We ran PET-OMAD-S (machine-learned potential) on Y2ScInN4 (R-3m, rhombohedral) and found that its Hill shear modulus is 101.4 GPa, its Young's modulus E in the Hill approximation is 253.2 GPa, its stiffness matrix element C11 is 323.7 GPa, its stiffness matrix element C12 is 100.0 GPa, its stiffness matrix element C13 is 87.90 GPa and its stiffness matrix element C33 is 311.5 GPa.

Experimentally, HfC (B1 NaCl, Fm-3m) at ambient pressure has a C12 of 114 GPa (298 K). Experimentally, HfC (Fm-3m) at ambient pressure has a shear modulus of 195 GPa (room-temperature experiment of Brown et al. 1966), a Young's modulus of 460 GPa, a C11 of 500 GPa, a C44 of 180 GPa and a Poisson's ratio of 0.166 (polycrystal, 95% dense, 298 K). We ran PET-OMAD-S (machine-learned potential) on NaCl-type HfC (at 4 GPa) and found that its Hill shear modulus is 168.2 GPa, its Young's modulus E in the Hill approximation is 411.4 GPa, its stiffness matrix element C11 is 554.9 GPa, its stiffness matrix element C12 is 93.53 GPa, its stiffness matrix element C44 is 135.9 GPa and its isotropic Poisson ratio (VRH) is 0.223.

We ran LDA on B4As3N (P-43m, cubic) and found that its Hill shear modulus is 153.8 GPa, its Young's modulus E in the Hill approximation is 358.2 GPa, its highest zone-center phonon frequency of the computed cell is 819.0 cm^-1, its energy relative to the composition-weighted average of BN and BAs in their F-43m forms is 450.2 meV/atom, its isotropic Poisson ratio (VRH) is 0.164 and its Vickers hardness predicted by an empirical model is 23.23 GPa.

When TiSiSe (P4/nmm, tetragonal) is calculated with PBEsol, the Hill shear modulus is 92.41 GPa, the Young's modulus E in the Hill approximation is 222.6 GPa, the stiffness matrix element C11 is 250.4 GPa, the stiffness matrix element C12 is 85.54 GPa, the stiffness matrix element C13 is 73.03 GPa and the stiffness matrix element C33 is 181.3 GPa.

In experiments on LiCoO2 (R-3m), the shear modulus is 80 GPa (pulse-echo ultrasound) and the Young's modulus is 191 GPa (nanoindentation). We ran PBEsol on HT-LiCoO2 and found that its Hill shear modulus is 91.94 GPa, its Young's modulus E in the Hill approximation is 231.6 GPa, its stiffness matrix element C11 is 369.5 GPa, its stiffness matrix element C12 is 113.6 GPa, its stiffness matrix element C13 is 75.91 GPa and its stiffness matrix element C33 is 225.5 GPa.

As measured, unstrained TiB2 (P6/mmm) has a shear modulus of 241 GPa (ceramic, ultrasonic velocity), a Young's modulus of 560 GPa (298 K), a C11 of 654.4 GPa (single crystal, 300 K), a C12 of 48.98 GPa (single crystal, 300 K) and a C33 of 432 GPa (single crystal, dynamic resonance). As measured, unstrained TiB2 (hexagonal, P6/mmm) has a C13 of 101 GPa. We ran PET-OMAD-S (machine-learned potential) on TiB2 (P6/mmm, hexagonal) (lattice parameters set to MgB2 values) and found that its Hill shear modulus is 182.1 GPa, its Young's modulus E in the Hill approximation is 398.3 GPa, its stiffness matrix element C11 is 509.6 GPa, its stiffness matrix element C12 is 57.92 GPa, its stiffness matrix element C13 is 21.82 GPa and its stiffness matrix element C33 is 302.7 GPa.

Measurements on ZnS (F-43m) at ambient pressure find a shear modulus of 30.9 GPa (isotropic average of measured elastic constants) and a Young's modulus of 74.5 GPa (Cleartran grade). Measurements on ZnS (sphalerite, F-43m) at ambient pressure find a C11 of 100 GPa (single crystal, 298 K) and a C44 of 43.6 GPa (single crystal, 298 K). Measurements on ZnS (zinc blende, F-43m) at ambient pressure find a C12 of 62.7 GPa. We ran PBEsol on sphalerite (ZnS) (at 10 GPa) and found that its Hill shear modulus is 31.50 GPa, its Young's modulus E in the Hill approximation is 86.93 GPa, its stiffness matrix element C11 is 144.5 GPa, its stiffness matrix element C12 is 108.8 GPa and its stiffness matrix element C44 is 46.06 GPa.

When In2AlN3 (P-3m1, trigonal) is calculated with PBEsol, the Hill shear modulus is 117.8 GPa, the Young's modulus E in the Hill approximation is 295.6 GPa, the stiffness matrix element C11 is 366.0 GPa, the stiffness matrix element C12 is 134.5 GPa and the stiffness matrix element C13 is 96.64 GPa.

We ran PET-OMAD-S (machine-learned potential) on ordered LaSb0.25P0.75 (Pm-3m, cubic) and found that its Hill shear modulus is 17.33 GPa, its Young's modulus E in the Hill approximation is 48.32 GPa, its highest zone-center phonon frequency of the computed cell is 166.6 cm^-1, its energy relative to the composition-weighted average of LaP and LaSb in their Fm-3m forms is 65.99 meV/atom, its isotropic Poisson ratio (VRH) is 0.394 and its speed of sound (longitudinal, polycrystalline) is 4.222 km s⁻¹.

We ran PET-OMat-S (machine-learned potential) on Ti2Li (P63/mmc, hexagonal) and found that its Hill shear modulus is 32.57 GPa, its Young's modulus E in the Hill approximation is 85.13 GPa, its stiffness matrix element C11 is 111.8 GPa, its stiffness matrix element C12 is 57.76 GPa, its stiffness matrix element C13 is 47.70 GPa and its stiffness matrix element C33 is 132.0 GPa.

In the lab, GaSb (F-43m) shows a shear modulus of 34.2 GPa (isotropic average of measured elastic constants), a Young's modulus of 76 GPa (sphalerite), a C11 of 88.39 GPa (298 K, ultrasonic wave velocities), a C12 of 40.23 GPa (single crystal, 300 K), a C44 of 43.3 GPa (cubic, 298 K) and a Poisson's ratio of 0.3 (sphalerite). We ran PBEsol on GaSb-I and found that its Hill shear modulus is 30.79 GPa, its Young's modulus E in the Hill approximation is 77.10 GPa, its stiffness matrix element C11 is 81.11 GPa, its stiffness matrix element C12 is 37.22 GPa, its stiffness matrix element C44 is 38.62 GPa and its isotropic Poisson ratio (VRH) is 0.252.

We ran PET-OMAD-S (machine-learned potential) on antiperovskite Sc3InC and found that its Hill shear modulus is 80.36 GPa, its Young's modulus E in the Hill approximation is 189.9 GPa, its stiffness matrix element C11 is 212.2 GPa, its stiffness matrix element C12 is 43.02 GPa, its stiffness matrix element C44 is 77.66 GPa and its isotropic Poisson ratio (VRH) is 0.182.